Computed values

CCrOTi (#8), in the unit cell of CrTiCN by PW91 -> magnetization M 0.0 μB/atom
BiFeO3 (P4mm) by PBE (remark: not the ground state) -> magnetization M 1.0 μB/atom [lab value: BiFeO3 (perovskite): saturation moment per atom = 0.01 μB (in a saturating field, 5 K, weak ferromagnetism of canted antiferromagnet, epitaxial film, SQUID magnetometry)]
CoFe$_{3}$MnPt$_{3}$ (#115) by r²SCAN -> magnetization M 2.0 μB/atom
LaO$_{6}$Ti$_{2}$Y (#6) by WC -> magnetization M 0.2 μB/atom
FeLa$_{2}$O$_{6}$Sn (#225), 10 GPa by PBE -> magnetization M 0.4 μB/atom
NaCrTeS4 (P2/m), -4.5% uniaxial strain along [010], other dimensions held by PBE -> magnetization M 0.4 μB/atom
CsH$_{6}$MnRb (#216), in the unit cell of CsKMnH$_{6}$ by PBEsol -> magnetization M 0.3 μB/atom
FeMnNiPd (#99) by LDA (remark: doubtful: it relaxed to a cell whose proportions differ from the given one's by over 8%) -> magnetization M 1.2 μB/atom
L10 FePt (#123), +1.5% biaxial strain in (001), no Poisson relaxation by LDA (VWN) -> magnetization M 1.6 μB/atom [lab value: unstrained FePt (P4/mmm): net moment = 1.7 μB/atom]
Co$_{4}$HfSi$_{4}$V (#65) by RPBE -> magnetization M 0.2 μB/atom
Cl$_{6}$Li$_{2}$Re (#148) by HSEsol (remark: not the ground state) -> magnetization M 0.3 μB/atom
InCrO3 (Pna21), +2.4% biaxial strain in the (100) plane by PW91 -> magnetization M 0.6 μB/atom
Ba$_{2}$HgMnS$_{4}$ (#123), +4.5% [100]/[001] shear strain by HSE06 -> magnetization M 0.6 μB/atom
CoFePt$_{2}$ (#123) by r²SCAN -> magnetization M 1.5 μB/atom
Se$_{2}$V, ultrathin sheet, in the unit cell of MoSe$_{2}$ by PBEsol -> magnetization M 0.3 μB/atom
Co$_{9}$Pb$_{2}$Sr (#127) by PBE -> magnetization M 1.1 μB/atom
NaFeRhF6 (P42nm) by r²SCAN -> magnetization M 0.4 μB/atom
CoPd (#25), spin-polarized, FM by PBEsol -> magnetization M 1.1 μB/atom [lab value: CoPd (alloy, Fm-3m): saturation moment per atom = 1.165 μB (magnetic induction)]
CoHfNiSi$_{2}$ (#22), I-4m2 configuration by PBE -> magnetization M 0.2 μB/atom
CoFeNi (#156), in the unit cell of FeCoPd by r²SCAN -> magnetization M 1.9 μB/atom [lab value: unstrained Fe0.3333Co0.3333Ni0.3333 (alloy, Fm-3m): saturation moment per atom = 1.7 μB (5 K, SQUID magnetometry)]
Hf$_{2}$N$_{3}$V (#11), spin-polarized, FM by LDA -> magnetization M 0.0 μB/atom
FeMnO$_{6}$Y$_{2}$ (#225), in the unit cell of La$_{2}$MnFeO$_{6}$ by PBE -> magnetization M 0.7 μB/atom
B$_{4}$Li$_{6}$MnO$_{10}$ (#2) by PBE+U -> magnetization M 0.2 μB/atom
Br$_{3}$CuPRb$_{4}$ (#187) by PBE -> magnetization M 0.0 μB/atom